Simulation summary

When L12 Co3Ti is calculated with PBEsol, the magnetic moment is 0.60 μB per atom.
When monoclinic GaAlCo2Ir2FeHf (Pm, monoclinic) (2/2 superlattice) is calculated with PBEsol, the magnetic moment is 0.70 μB per atom.
When tetragonal PtNiTiSc3 (P4/mmm, tetragonal) (1/1 superlattice) is calculated with r2SCAN (remark: doubtful: the cell isn't fully relaxed), the magnetic moment is 0.00 μB per atom.
When Fe6Al2N (P4/mmm) is calculated with HSE06, the magnetic moment is 1.36 μB per atom.
We ran PBEsol on cubic Ni4CoNb (F-43m, cubic) and found that its magnetic moment is 0.30 μB per atom.
We ran PBEsol on tetragonal PtNiFeV (P4/mmm, tetragonal) (1/1 superlattice) (remark: doubtful) and found that its magnetic moment is 0.22 μB per atom.
When WPtRhCo (Ama2) (1 + 1 superlattice) is calculated with HSE06, the magnetic moment is 0.42 μB per atom.
When tetragonal Pt2FeMo (P4/mmm, tetragonal) is calculated with HISS, the magnetic moment is 0.87 μB per atom.
We ran optB88-vdW on cubic GaCoMnTi (F-43m, cubic) and found that its magnetic moment is 0.23 μB per atom.
When rhombohedral ErCsS2 (R-3m, rhombohedral) is calculated with PBEsol, the magnetic moment is 0.75 μB per atom.
When GdRh3C (Pm-3m) is calculated with HSE06, the magnetic moment is 1.40 μB per atom. In the lab, GdRh3C (Pm-3m) shows a saturation moment per atom of 1.402 μB (cubic perovskite, powder, in a saturating field, SQUID magnetometry).
When monoclinic AuAgTi2 (P2/m, monoclinic) (2/2 superlattice) is calculated with HSE06, the magnetic moment is 0.72 μB per atom.
We ran r2SCAN on tetragonal Ga2ZnCu4Mn (P4/mmm, tetragonal) and found that its magnetic moment is 0.46 μB per atom.
We ran r2SCAN on monoclinic Ir2CaSrO6 (C2/m, monoclinic) (2/2 superlattice) and found that its magnetic moment is 0.19 μB per atom.
When tetragonal Co4Si (I4/m, tetragonal) is calculated with v2-sregTM, the magnetic moment is 0.90 μB per atom.
We ran LDA on orthorhombic FeCu3Se2S2 (Cmm2, orthorhombic) (1/1 superlattice) and found that its magnetic moment is 0.38 μB per atom.